Simulation summary

crystal & symmetry & case & observed & theory & calculated smallest direct gap [eV] \\
\hline
ordered Ge$_{0.5}$Si$_{0.5}$O$_{2}$ & P2$_{1}$/c, monoclinic & +2.25% uniaxial strain along [001] & - & r2SCAN & 3.796 \\
BaSr2Ti3O9 & P4/mmm & +0.8% biaxial strain in the (001) plane & - & optB88-vdW & 2.067 \\
tetragonal hafnium(IV) oxide & - & +3% uniaxial strain along [001], other dimensions held & unstrained HfO2 (monoclinic, P21/c): smallest direct gap = 5.61 eV (powder, 300 K, diffuse reflectance) & GW (G₀W₀@PBE) & 6.427 \\
monoclinic strontium zinc tungstate & - & +2% biaxial strain in the (001) plane & - & PBE & 3.104 \\
rorisite (CaFCl) & - & - & - & HSE06 & 7.254 \\
ordered Si$_{0.5}$Ge$_{0.5}$ & Pmm2, orthorhombic & - & - & HSEsol & 1.112 \\
ordered AlP$_{0.5}$As$_{0.5}$ & R3m, rhombohedral & - & - & r2SCAN0 & 3.915 \\
AuCa$_{2}$N & Fm$\bar{3}$m & at 10 GPa & - & AM05 & 0.671 \\